Computed values

alpha-disodium molybdate / PBE0 / calculated Eg^dir 6.94 eV [experimental value: optical gap = 4.57 eV (absorption edge from [F(R)hv]^2 plot, UV-Vis diffuse reflectance)]
laurite (ruthenium(IV) sulfide) / DFT-HSE06 / heat of formation -0.80 eV per atom [experimental value: formation enthalpy = -47 kcal/mol (298 K)]
Pb7O4(BO3)Br3 [C2/c], single point on the r2SCAN geometry / mTASK / calculated VBM–CBM gap 3.62 eV
D022 VPt3 [I4/mmm] / revPBE+D3 / V/N 14.2 Å3/atom [experimental value: volume = 14.58 Å³/atom (diffraction)]
trigonal dilithium hexafluorozirconate / BEEF-vdW / V/N 11.8 Å3/atom [experimental value: volume = 11.12 Å³/atom (diffraction)]
BaHgSe2 [Pmc21], structure from r2SCAN with the rVV10 vdW correction / an optimally tuned hybrid with spin-orbit coupling / calculated Eg^dir 1.90 eV [experimental value: band gap = 1.56 eV (optical diffuse reflectance spectroscopy)]
antifluorite dilithium sulfide [Fm-3m] / r2SCAN+D4 / V/N 15.2 Å3/atom [experimental value: volume = 15.62 Å³/atom (diffraction)]
stannite copper cobalt tin sulphide / PBE0 / calculated Eg^dir 2.39 eV
rutile-type nickelous fluoride / RPBE (remark: in its own antiferromagnetic order) / total magnetic moment per atom 0.00 μB per atom
AlB2-type zirconium boride [P6/mmm] / HSEsol / bulk modulus B 261 GPa [experimental value: bulk modulus = 215 GPa (AlB2 type)]
chromium heminitride [P-31m] / optB86b-vdW / spin moment per Cr atom 0.00 μB
ReO3-type scandium(III) fluoride / r2SCAN+D3 (remark: of the electrons alone, at long wavelengths) / refr. index 1.46 / birefringence 0.000 [experimental value: refractive index = 1.401 (at 589 nm)]
NdIr2 [Fd-3m] / MACE-MPA-0 (a learned potential that was trained on PBE), at its own relaxed structure and not DFT's / heat of formation -0.70 eV per atom [experimental value: formation enthalpy = -202.8 kJ/mol (powder, direct synthesis calorimetry)]
CaCu5-type lanthanum pentanickel / B3LYP / bulk modulus B 116 GPa [experimental value: bulk modulus = 137.4 GPa (ultrasound)]
α-Na2B4O7 [P-1] / MACE-MPA-0 (a learned potential that was trained on PBE), at its own relaxed structure and not DFT's / heat of formation -2.33 eV per atom [experimental value: formation enthalpy = -777.7 kcal/mol, or -2.594 eV/atom (298 K, crystalline)]
nickelous sulfate [Cmcm] / r2SCAN+D4 / heat of formation -1.45 eV per atom [experimental value: formation enthalpy = -872.9 kJ/mol (298.15 K)]
SCOC [I4/mmm], single point on the r2SCAN geometry / r2SCAN with independent particles and G0W0's gap / ε_inf 4.48 [experimental value: electronic permittivity = 3.8 (quoted experimental value)]
cubic Laves phase LuIr2, single point on the r2SCAN geometry / RPA / heat of formation -0.75 eV per atom
AuIn2 [Fm-3m] / optB86b-vdW / a 6.620 angstrom [experimental value: a = 6.51 Å (CaF2 type)]
C [Fd-3m] / revPBE / stiffness matrix element C33 1033 GPa / stiffness matrix element C44 547 GPa / stiffness matrix element C66 547 GPa [experimental value: C44 = 576 GPa (cubic, single crystal)]
α-elemental chromium / DFT-HSE06 / stiffness matrix element C33 225 GPa / stiffness matrix element C44 99.5 GPa / stiffness matrix element C66 99.5 GPa [experimental value: C44 = 99 GPa (bcc, 298 K)]
EuPd2Si2 [I4/mmm] / BLYP / heat of formation -0.71 eV per atom
trinickel tellurate [R3], at the r2SCAN+U geometry / G₀W₀@r2SCAN+U with spin-orbit coupling / calculated VBM–CBM gap 3.46 eV [experimental value: optical gap = 2.6 eV (roughly, the onset of strong interband transitions, at 4.2 and 300 K, from optical transmittance, on a single crystal)]
A15 trichromium silicide / revPBE+D3 / bulk modulus B 271 GPa